Calculated properties

We ran HSE06 on trigonal CaIrRhO6 (P312) (lattice fixed to that of BaIrRhO6) and found that its net moment is 0.44 μB per atom. When tetragonal BeGeSb2 (I-42d) is calculated with r2SCAN (remark: doubtful: the gap is so narrow that the bands may be inverted), the hole mass (harmonic mean over directions) is 0.136 m_e. When orthorhombic ordered Mg0.25Cd0.75Te (Pmm2) ([001]–[010] shear strain: +2.4%) is calculated with PBEsol, the energy relative to the unstrained cell is 1.134 meV/atom and the shear stress is 0.447 GPa. We ran HSE06 on tetragonal NbMo2Pt (P42/mmc) (remark: doubtful: it includes the strain energy of another functional's geometry) and found that its energy of formation is -0.19 eV per atom. When Al3NPAs (P3m1) is calculated with MACE-MPA-0 (machine-learned potential), the lowest optical phonon at the zone centre (negative if imaginary) is 83.44 cm⁻¹. We ran HSE06 on tetragonal LaLuScCd3 (I4/mmm) and found that its volume is 25.7 Å³ per atom. When monoclinic ZrPt3S3Se5 (Pm) is calculated with r2SCAN+rVV10 (remark: doubtful: it includes the strain energy of another functional's geometry), the energy of formation is -0.73 eV per atom. When tetragonal Mg2ZnO3 (I4/mmm) (uniaxial strain ε = +2.4% along [110]) is calculated with PET-MAD-S 1.6 (machine-learned potential), the mean lattice thermal conductivity at 300 K is 15.03 W/(m K), the lattice thermal conductivity across the c axis at 300 K is 16.19 W/(m K) and the mean lattice thermal conductivity at 300 K with a single isotope of each element is 15.43 W/(m K). When In3BP2Sb2 (Cm) is calculated with WC, the volume is 25.6 Å³ per atom. We ran PET-MAD-S 1.6 (machine-learned potential) on tetragonal RhCu5 (P4/mmm) and found that its volume is 11.9 Å³ per atom. When cubic Hf2RuCu (Fm-3m) is calculated with PBEsol, the density of states within about 0.2 eV of the Fermi level is 0.736 states/eV per atom, the mean Fermi velocity is 3.846 10⁵ m/s, the shear modulus (Hill average) is 48.29 GPa, the Young's modulus (Hill average) is 132.6 GPa, the elastic constant C11 is 211.6 GPa and the elastic constant C12 is 155.7 GPa. When orthorhombic NbSbS (Immm) is calculated with BEEF-vdW, the energy of formation is -0.36 eV per atom. We ran r2SCAN+rVV10 on tetragonal FeCo2PtN (P4/mmm) and found that its volume is 10.9 Å³ per atom. We ran PBEsol on tetragonal LaCuNiP2 (I-4m2) and found that its bulk modulus is 111 GPa. We ran r2SCAN on monoclinic ordered Cs1.5K0.5AuAs (Pm) and found that its calculated band gap is 1.08 eV. We ran rMS-RPBEl on C11b Ti2Pd and found that its volume is 16.1 Å³ per atom. Experimentally, it has a volume of 16.00 Å³/atom (diffraction). We ran PBEsol+D3(BJ) on zinc-blende gallium(III) nitride ((110)-plane biaxial strain: -1.2%) and found that its static permittivity is 10.0. As measured, unstrained GaN (zincblende, F-43m) has a static permittivity of 9.3. We ran r2SCAN on Ca2AgAuCu2Si4 (C222) and found that its energy of formation is -0.40 eV per atom. We ran PBEsol on Zr4MgSiC2 (P-6m2) and found that its lowest optical phonon at the zone centre (negative if imaginary) is 57.69 cm⁻¹. When orthorhombic ordered W0.5Mo0.5GeSi (Amm2) is calculated with PBEsol+DMFT, the calculated band gap is 0.00 eV. When tetragonal sodium metaborate (I-42d) is calculated with PBEsol (remark: without LO-TO splitting), the top optical phonon is 961 cm⁻¹. We ran PET-MAD-S 1.6 (machine-learned potential) on orthorhombic Ag4Al (Immm) and found that its lowest optical phonon at the zone centre (negative if imaginary) is 51.51 cm⁻¹. When hexagonal ordered LiBaP0.5As0.5 (P-6m2) is calculated with PBEsol (remark: doubtful), the mean electronic relative permittivity is 9.511 and the long-wavelength refractive index (mean over directions) is 3.084. We ran PBEsol on orthorhombic InGa2N2As (Imm2) ((001)-plane biaxial strain: +0.75%) and found that its lowest optical phonon at the zone centre (negative if imaginary) is 63.28 cm⁻¹. When rhombohedral KTlI2 (R3m) (uniaxial strain ε = +3% along [11-20]) is calculated with PET-OMat-S (machine-learned potential), the energy relative to the unstrained cell is 1.340 meV/atom and the uniaxial stress, positive in tension is 0.306 GPa. When Zr2N2Se (P63/mmc) (-0.5% biaxial strain in the (0001) plane) is calculated with HISS, the calculated smallest direct gap is 3.006 eV, the energy relative to the unstrained cell is 0.859 meV/atom and the mean in-plane stress, positive in tension is -1.845 GPa. We ran PET-MAD-S 1.6 (machine-learned potential) on rhombohedral Sn2Cd3S2Te3 (R-3m) (remark: doubtful: the cell's symmetry or starting geometry may have kept it from a lower structure) and found that its energy of formation is -0.42 eV per atom. We ran r2SCAN on orthorhombic La2PtGa (Amm2) and found that its density of states within about 0.2 eV of the Fermi level is 0.974 states/eV per atom, its mean Fermi velocity is 2.883 10⁵ m/s, its shear modulus (Hill average) is 13.81 GPa, its Young's modulus (Hill average) is 38.78 GPa, its Poisson's ratio (Hill average) is 0.404 and its longitudinal speed of sound in a polycrystal is 3.172 km/s. When tetragonal ZnRh2NiC (P4/mmm) is calculated with MACE-MPA-0 (machine-learned potential), the elastic constant C44 is 57.45 GPa, the Poisson's ratio (Hill average) is 0.329, the longitudinal speed of sound in a polycrystal is 5.632 km/s, the transverse speed of sound in a polycrystal is 2.842 km/s and the elastic Debye temperature is 413.1 K. We ran MACE-MPA-0 (machine-learned potential) on orthorhombic V6B3C (Amm2) and found that its shear modulus (Hill average) is 163.8 GPa, its Young's modulus (Hill average) is 414.6 GPa, its Poisson's ratio (Hill average) is 0.265, its longitudinal speed of sound in a polycrystal is 9.252 km/s, its transverse speed of sound in a polycrystal is 5.230 km/s and its elastic Debye temperature is 811.9 K. We ran r2SCAN on La3Bi6SbAs2 (C2/m) (remark: without LO-TO splitting) and found that its top optical phonon is 132 cm⁻¹. We ran PBEsol on Pb5S2Se3 (Immm) and found that its shear modulus (Hill average) is 30.90 GPa, its Young's modulus (Hill average) is 78.32 GPa, its Poisson's ratio (Hill average) is 0.267, its longitudinal speed of sound in a polycrystal is 3.461 km/s, its transverse speed of sound in a polycrystal is 1.950 km/s and its elastic Debye temperature is 214.4 K.